{"formula": "VCo2B6", "sg": "P6/mmm", "xc": "r2SCAN", "average volume per atom [A^3/atom]": 7.7}
{"formula": "NbReS2Br2", "sg": "Imm2", "xc": "r2SCAN+rVV10", "average volume per atom [A^3/atom]": 20.9}
{"formula": "HoBi2O4I", "sg": "P4/mmm", "xc": "PBE", "average volume per atom [A^3/atom]": 18.9, "experiment": "volume = 18.15 Å³/atom (diffraction)"}
{"formula": "Os2Si3", "sg": "P-3m1", "xc": "r2SCAN", "average volume per atom [A^3/atom]": 14.4, "experiment": "Os2Si3 (P-4c2): volume = 13.75 Å³/atom (diffraction)"}